Simulation summary

Within r²SCAN, Ga2CS in P63/mmc (remark: without LO-TO splitting) is found to have an ω_max(Γ) of 500 cm^-1.

Measurements on CsCl (Pm-3m) find a volume of 35.04 Å³/atom (diffraction). CsCl in F-43m was studied in PBE+D3, where its V/N equals 60 Å³/atom.

ScCu2 in I4/mmm was studied in r²SCAN, where its average DOS within approximately ±0.2 eV of the Fermi level equals 0.354 states/eV per atom and its mean Fermi velocity ⟨vF⟩ equals 5.340 10⁵ m/s.

ZnOsO4 in P2/c was studied in MACE-MPA-0 (machine-learned potential), where its V/N equals 11 Å³/atom.

ZrSiC2 in P3m1 was studied in PET-MAD-S 1.6 (machine-learned potential), where its C44 equals 76.42 GPa, its ν (Hill average) equals 0.287, its longitudinal wave velocity of the polycrystalline aggregate equals 7.751 km s⁻¹, its S-wave velocity of the polycrystalline material equals 4.233 km s⁻¹ and its θD^el equals 591.1 K.

In experiments on NbIr (P4/mmm), the volume is 15.68 Å³/atom (diffraction). Within r²SCAN, L10 NbIr is found to have a V/N of 16 Å³/atom.

Within SevenNet-0 (machine-learned potential), ScInGaN3 in P3m1 (remark: without LO-TO splitting) is found to have an ω_max(Γ) of 547 cm^-1.

Li2PdO2 in Immm ([010] axis strained by -2.25%, remaining dimensions unchanged) was studied in LAK, where its strain energy equals 3.056 meV atom⁻¹ and its σ (uniaxial, tension positive) equals -3.159 GPa.